[PET-OMat-S (machine-learned potential)] NbTiSi4 (space group F222, no. 22): atomic volume = 14 Å³/atom
[PBEsol] MgZnO2 (space group P4/mmm, no. 123): atomic volume = 10 Å³/atom
[PET-OMAD-S (machine-learned potential)] AlGaP2 (space group P-4m2, no. 115): atomic volume = 20 Å³/atom
[PET-OMAD-S (machine-learned potential)] CsKAgSbCl6 (space group F-43m, no. 216): atomic volume = 29 Å³/atom
[PBEsol] 30R-ZnS, started as R3m (form 1): atomic volume = 19 Å³/atom; vs measured: ZnS (P63mc): volume = 19.81 Å³/atom (diffraction)
[SevenNet-l3i5+D3(BJ) (machine-learned potential)] Ga4TeSe3 (space group P3m1, no. 156), +1.2% uniaxial strain along [11-20]: atomic volume = 26 Å³/atom
[r2SCAN] vacancy-ordered double perovskite Cs2PdBr6 (space group Fm-3m): atomic volume = 35 Å³/atom
[vdW-DF-C09] NaY2Zn8In (space group Pmm2, no. 25): atomic volume = 18 Å³/atom
[SevenNet-l3i5 (machine-learned potential)] RuCoSi4 (space group R-3m, no. 166), at 4 GPa: atomic volume = 13 Å³/atom
[revPBE+D3(BJ)] BiSbTe3 (space group R-3m, no. 166), R-3m order with 33% unlike pairs: atomic volume = 32 Å³/atom
[PBEsol] Sc3TiO6 (space group P-62m, no. 189): atomic volume = 14 Å³/atom
[MACE-MPA-0 (machine-learned potential)] ZrTi3Si2Ge2 (space group Pm, no. 6): atomic volume = 16 Å³/atom
[PBEsol] In3Ga2AlSb6 (space group C222, no. 21): atomic volume = 32 Å³/atom
[MACE-MPA-0 (machine-learned potential)] pyrite-type FeSe2: atomic volume = 16 Å³/atom; vs measured: FeSe2 (Pnnm): volume = 16.52 Å³/atom (198 K, diffraction)
[PBEsol] rock-salt CsF (space group Fm-3m): atomic volume = 26 Å³/atom; vs measured: volume = 27.11 Å³/atom (diffraction)
[PBEsol] In2NAs (space group P3m1, no. 156): atomic volume = 21 Å³/atom